First-principles data

DFT (PBEsol) run on AuGa3 in Amm2, No. 38, +4.5% biaxial strain in the (001) plane finished: DOS within ~0.2 eV of E_F = 0.376 states/eV per atom, average of the two in-plane principal stresses (tension taken as positive) = 2.473 GPa
EAM (force field) run on TaW3 in Pm-3n, No. 223, +2% biaxial strain in the (110) plane, other dimensions held finished: energy difference ΔE with respect to the unstrained lattice = 25.77 meV per atom, average of the two in-plane principal stresses (tension taken as positive) = 11.87 GPa
DFT (PBE) run on caesium niobate (CsNbO3) in Amm2, No. 38 finished: low-frequency dielectric constant = 8
PET-OMat-S (machine-learned potential) run on KLaTi2O6 in P4/mmm, No. 123, -1.5% uniaxial strain along [100] finished: energy difference ΔE with respect to the unstrained lattice = 2.234 meV per atom, tension-positive uniaxial stress = -3.958 GPa
GFN1-xTB (tight binding) run on NbWMo2Se8 in Pmm2, No. 25, -1.5% biaxial strain in the (010) plane finished: cell volume per atom = 18 A^3/atom
LAK run on PbZnS2 in R-3m finished: cell volume per atom = 22 A^3/atom
PET-OMat-S (machine-learned potential) run on marcasite iron ditelluride, -1% uniaxial strain along [010] finished: cell volume per atom = 21 A^3/atom; vs experiment: unstrained FeTe2 (Pnnm): volume 21.44 Å³/atom (diffraction)
MACE-MPA-0 (machine-learned potential) run on In2GaAlSb4 in P-4m2, No. 115 (remark: without LO-TO splitting) finished: maximum zone-center phonon frequency (no LO-TO splitting) = 282 1/cm
DFT (PBEsol) run on α-LiFeO2-type lithium indium oxide, +2.4% biaxial strain in the (001) plane finished: energy difference ΔE with respect to the unstrained lattice = 7.864 meV per atom, average of the two in-plane principal stresses (tension taken as positive) = 4.812 GPa
DFT (PBE) run on TiWO5 in I4mm, No. 107 finished: calculated band-gap energy = 0.7 eV
optB88-vdW run on Zr5HfN6 in Pmmm, No. 47 (remark: doubtful: it includes the strain energy of another functional's geometry) finished: E_form = -2.0 eV per atom
RPBE run on LiF in Fm-3m finished: cell volume per atom = 9 A^3/atom; vs experiment: volume 8.17 Å³/atom (diffraction)